DFT results

According to HSE, Al3AgZr3Si2 (P-62m) has a ΔEf of -0.56 eV atom⁻¹. At the HSE06+BSE level, La2AlInO6 (R-3) (remark: doubtful) shows an exciton binding energy (lowest direct state) of 0.736 eV, an EX (lowest bright state) of 5.334 eV and a RI at 589 nm (incl. excitons) of 2.086. According to DD-PBE0, ZnCu2SiS2Se2 (Fmm2) (under 6 GPa) has a calculated VBM–CBM gap of 2.08 eV. According to r²SCAN+D3(BJ), bismuth selenoiodide (P63mc) has a lowest Γ-point phonon frequency excluding acoustic modes (imaginary reported as negative) of 16.13 cm⁻¹. According to BEEF-vdW, Ga3AlN3P (Cm) has a cell volume per atom of 13.7 Å³ per atom. At the vdW-DF-cx level, Ti2RuSi2 (C2/m) shows a cell volume per atom of 14.7 Å³ per atom. According to DFT-LDA, IrCrTe (Cmcm) (+1.2% shear deformation between [010] and [001]) has a N(E) within ~0.2 eV of EF of 0.408 states/eV per atom. According to r²SCAN, W2V (I4/mmm) (+3% shear deformation between [001] and [110]) has a calculated VBM–CBM gap of 0.00 eV. When unstrained BP (F-43m) is measured, the band gap is 2.0 eV (300 K). At the GGA-PBEsol level, wurtzite boron phosphide (+1.6% [11-20] uniaxial strain, lateral dimensions fixed) shows a calculated VBM–CBM gap of 0.77 eV. According to DFT-LDA, NbW2CN2 (Imm2) has a calculated VBM–CBM gap of 0.00 eV. At the GGA-PBEsol level, stannite SnCdCu2Te4 (+0.75% uniaxial deformation along [100]) shows a cell volume per atom of 29.5 Å³ per atom. At the DFT-LDA level, ZrHf2S4Se2 (Cm) shows a cell volume per atom of 21.7 Å³ per atom. According to PET-OMAD-S (machine-learned potential), Ba2TlRbCl6 (R3) (remark: without LO-TO splitting) has an ω_max(Γ) of 211 cm⁻¹. At the r²SCAN level, CaSrO2 (I41/amd) shows an average electron effective mass of 0.54 m_e. According to PBEsol+SOC, KRbPo (I-4m2) (remark: doubtful: it includes the strain energy of another functional's geometry) has an enthalpy of mixing ΔH_mix from the Fm-3m end members K2Po and Rb2Po of 5.261 meV atom⁻¹. According to HSE06+D3(BJ), alpha-SnO (P4/nmm) (-1% uniaxial strain along [110]) has a lowest Γ-point phonon frequency excluding acoustic modes (imaginary reported as negative) of 120.6 cm⁻¹. At the TM level, ScPtCd (I4mm) (on the lattice of ScPtAu) shows a N(E) within ~0.2 eV of EF of 0.308 states/eV per atom and an average Fermi velocity of 5.432 10⁵ m/s. According to rVV10, V2CrS6 (P-31m) has a cell volume per atom of 17.7 Å³ per atom. According to r²SCAN+D3(BJ), GaIn2AlTe2SeS (Cm) has a mean interatomic distance between indium and its 4 nearest neighbouring atoms of 2.725 Å and a mean interatomic distance between aluminum and its 4 nearest neighbouring atoms of 2.488 Å. According to PET-MAD-S 1.6 (machine-learned potential), PbGe2Si5 (Cm) (keeping the Sn2PbSi5 lattice) (remark: without LO-TO splitting) has an ω_max(Γ) of 431 cm⁻¹. At the HSE level, YAlN2 (P3m1) (-1.5% biaxial strain in the (10-10) plane) shows a calculated minimum direct energy gap of 3.569 eV. At the vdW-DF2 level, K2MgGeSe2S2 (C2) shows a cell volume per atom of 27.7 Å³ per atom. According to GGA-PBEsol, Ba2ZnO2Cl2 (C2/m) has a GH of 18.35 GPa, a Young's modulus (Voigt–Reuss–Hill average) of 47.84 GPa, a Poisson's ratio from the Hill-averaged bulk and shear moduli of 0.303, a longitudinal sound velocity vl (polycrystalline) of 3.729 km s⁻¹, a transverse acoustic velocity vT in polycrystalline form of 1.980 km s⁻¹ and a Debye temperature from elastic constants of 233.5 K. At the r²SCAN+D3(BJ) level, CuKO (I4/mmm) ((001)-plane biaxial strain: -3%) shows a calculated minimum direct energy gap of 1.887 eV. As measured, AgAlS2 (chalcopyrite, I-42d) has a band gap of 3.13 eV. At the HSE level, silver aluminum sulfide (P3m1) shows a calculated VBM–CBM gap of 2.84 eV. At the DFT-LDA level, MgPtV6 (Pm-3) shows a N(E) within ~0.2 eV of EF of 1.271 states/eV per atom. According to PET-OMAD-S+D3(BJ) (machine-learned potential), ScVO4 (P2/c) has a lowest Γ-point phonon frequency excluding acoustic modes (imaginary reported as negative) of 135.5 cm⁻¹, an orientation-averaged phonon thermal conductivity at 300 K of 5.653 W/m-K and a lattice thermal conductivity (κxx + κyy + κzz)/3 at 300 K with one isotope per element of 5.655 W/m-K. At the GGA-PBEsol level, Li2Sc2STe3 (C2) (on the lattice of Li2In2STe3) shows a static k value of 8.7. According to MS0, GaIr2Ti (I4/mmm) has a cell volume per atom of 14.1 Å³ per atom. At the r²SCAN level, Ta3GeAs5 (C2) shows a longitudinal sound velocity vl (polycrystalline) of 4.460 km s⁻¹, a transverse acoustic velocity vT in polycrystalline form of 2.139 km s⁻¹ and a Debye temperature from elastic constants of 280.5 K. At the r²SCAN level, Rh5Au (P4/mmm) (on the lattice of Pt5Au) shows a ⟨dNN⟩ of 2.725 Å and a mean bond length between the Rh site and its 12 nearest neighbours of 2.788 Å. At the r²SCAN level, ScAgS2 (P-4m2) shows a ΔEf of -1.31 eV atom⁻¹.